DFT results

According to r2SCAN meta-GGA, full-Heusler LiPd2Si has an elastic stiffness coefficient c44 of 77.88 GPa, a ν (Hill average) of 0.360, a polycrystalline P-wave velocity of 5.179 km/s, a S-wave velocity of the polycrystalline material of 2.419 km/s and a Debye temperature from elastic constants of 346.1 K. Experiment gives it a Debye temperature of 230 K (polycrystal, calorimetric, T³ term of the low-temperature heat capacity).
According to r2SCAN meta-GGA, YTaAg2Cu8 (R3m, rhombohedral) (+2% biaxial strain in the (0001) plane, other dimensions held) has a computed energy band gap of 0.00 eV.
At the DFT (PBE) level, Zr2PtNiSi4 (Pm, monoclinic) (-1% biaxial strain in the (001) plane) shows a maximum first-shell bond length around nickel of 2.663 Å and a strain perpendicular to the (001) plane of 1.135 %.
At the PET-OMat-S (machine-learned potential) level, Ni4GeSi3 (Pm, monoclinic) shows a Voigt–Reuss–Hill shear modulus of 57.38 GPa and an E_VRH of 153.3 GPa.
According to revPBE, SiGe2N4 (P2_1/m, monoclinic) (+6.75% shear strain between [001] and [010]) has a computed lowest direct band-gap energy E_dir of 2.841 eV.
At the DFT (PBE) level, HfSiC2 (P6_3mc, hexagonal) shows a hole effective mass (harmonic mean over directions) of 0.384 m_0.
According to r2SCAN meta-GGA, Li2MgPb (P6_3/mmc, hexagonal) (-2.4% biaxial strain in the (10-10) plane) has a V/N of 21.8 Å^3/atom. As measured, unstrained Li2MgPb (Fm-3m) has a volume of 19.49 Å³/atom (diffraction).
According to DFT (PBE), HfZrTa2Si4 (Pm, monoclinic) has a V/N of 16.4 Å^3/atom.
According to PET-OMat-S (machine-learned potential), zinc-blende ZnS (F-43m) has a V/N of 20.2 Å^3/atom. In experiments on it, the volume is 19.84 Å³/atom (diffraction).
According to DFT (PBEsol), LaIn2N3 (P-3m1) has an E_f of -0.32 eV per atom.
At the DFT (PBE) level, Ni3Ag3Sn2 (Pmm2, orthorhombic) shows a lattice parameter a of 4.457 Å, a unit cell dimension b of 5.687 Å, a c lattice constant of 5.114 Å, a crystallographic density Dx of 9.442 g/cc and an average nearest-neighbor distance ⟨dNN⟩ of 2.689 Å.
At the DFT (PBE) level, GaAl6BSb8 (P-42m, tetragonal) shows a V/N of 28.6 Å^3/atom.
According to PBE+D3(BJ), AlCl3 (C2/m) (+0.75% biaxial strain in the (001) plane) has a maximum first-shell bond length around chlorine of 2.339 Å and a strain perpendicular to the (001) plane of -0.206 %.
According to DFT (PBEsol), In3Ga3PAs5 (Pmm2, orthorhombic) (-0.75% uniaxial strain along [001]) has a V/N of 24.8 Å^3/atom.
At the WC level, HfTiO4 (hafnium titanate) (R-3m, rhombohedral) shows a me* of 0.98 m_0.
According to DFT (PBE), LaNiZn (P-62m, hexagonal) has a lattice parameter a of 7.289 Å, a c lattice constant of 3.942 Å, a crystallographic density Dx of 7.222 g/cc and an average nearest-neighbor distance ⟨dNN⟩ of 2.772 Å. Experimentally, it has a = 7.285, c = 3.938 Å (single crystal, single-crystal diffraction).
According to SevenNet-l3i5+D3(BJ) (machine-learned potential), BiSbTe2 (P3m1, trigonal) (+1.2% biaxial strain in the (0001) plane) has an elastic strain energy of 1.309 meV/atom and a mean biaxial stress (tension positive) of 0.536 GPa.
At the PBE+U level, Gd2Au2Ga6Si3 (I4mm, tetragonal) shows a largest local magnetic moment (spin contribution) of 6.930 μB.
At the PBE+D3(BJ) level, InGaSSe (Pm, monoclinic) shows a hole effective mass (harmonic mean over directions) of 0.243 m_0.
According to DFT (PBE), Y2Mn5Fe6Co6 (R-3m) has an E_f of -0.01 eV per atom.
At the DFT (PBEsol) level, A15 Ta3Au (Pm-3n) shows a V/N of 17.4 Å^3/atom. Measurements on Ta3Au (Pm-3n) find a volume of 17.78 Å³/atom (diffraction).
According to DFT-LDA, K2CdZnAs2 (P-6m2, hexagonal) has a lowest optical phonon frequency at Γ (imaginary shown as negative) of 13.22 cm^-1.
At the DFT-LDA level, 24R-silicon carbide (+1.2% biaxial strain in the (0001) plane) shows a V/N of 10.4 Å^3/atom. Experiment gives unstrained SiC (24-layer polytype, R3m) a volume of 10.37 Å³/atom (diffraction).
According to PBE+U, melilite Sr2CoSi2O7 has a total magnetic moment per atom of 0.00 μ_B/atom. Experiment gives it a saturation moment per atom of 0.2917 μB (single crystal, in a saturating field, 2 K, high-field magnetization up to 32 T).